Simulation summary

- PdBaSi₃ in Fmm2: vdW-DF2 volume 22.3 Å³/atom
- InLuSe₂ in R3m, (0001) in-plane biaxial strain of +1%: HSE06 hybrid DFT volume 28.3 Å³/atom
- Hg₄MgS₄Se in R3m: HSE06 hybrid DFT volume 26.0 Å³/atom
- MgAu2Ga in P4/mmm: HSE06 hybrid DFT volume 17.2 Å³/atom [experiment: MgAu2Ga (P63/mmc): volume = 17.91 Å³/atom (297 K, diffraction)]
- WScF₆ in Fm-3m: r2SCAN+SOC volume 16.6 Å³/atom
- Ta2V2CN3 in P3m1: SCAN volume 9.8 Å³/atom
- Al₃P₂As in Imm2, under an applied pressure of 1 GPa: PET-OMat-S (machine-learned potential) volume 21.4 Å³/atom
- V₂Rb₂Br₃Cl₃ in Pm: HSE03 (remark: not the ground state) volume 29.9 Å³/atom
- Ir₂HfSi₂ in I4/mmm: r2SCAN meta-GGA volume 15.3 Å³/atom
- SnFeMnNb in F-43m: optPBE-vdW volume 14.6 Å³/atom
- SnSi₂Ge₃ in P3m1, (0001) in-plane biaxial strain of -0.5%: DFT (PBEsol) volume 23.4 Å³/atom
- PdAuCuIn in P-1: SG4 volume 15.7 Å³/atom
- Al₃GaPAs₃ in Amm2: r2SCAN meta-GGA volume 22.2 Å³/atom
- ordered MgSe₀.₄Te₀.₆ in I-4m2: optB88-vdW volume 30.8 Å³/atom
- SnIn₅Ni₂Sr₂ in C2: HSEsol volume 23.5 Å³/atom
- Al₂La₂Y in Cmmm: DFT (PBEsol) volume 29.1 Å³/atom
- CdAl2SeTe3 in P1: DFT (PBEsol) volume 30.1 Å³/atom
- ZnAuHfMg in F-43m: PET-OMat-S (machine-learned potential) volume 18.1 Å³/atom
- Cu₃GeN in Pm-3m: r2SCAN+SOC volume 12.4 Å³/atom
- MgLi2SnSe4 in I-4: r2SCAN meta-GGA volume 25.8 Å³/atom
- A15 V3Ir in Pm-3n, +3.6% biaxial strain in the (111) plane: PET-OMAD-S (machine-learned potential) volume 13.7 Å³/atom [experiment: unstrained V3Ir (Pm-3n): volume = 13.70 Å³/atom (diffraction)]
- LiGeNO in R3m: r2SCAN meta-GGA volume 10.7 Å³/atom
- Al₂GaPAs₂ in I-4m2, (001) in-plane biaxial strain of +3.6%: PET-OMat-S (machine-learned potential) volume 23.5 Å³/atom
- ordered In₁.₅Al₀.₅Te₃ in R3: MS-PBEl volume 31.3 Å³/atom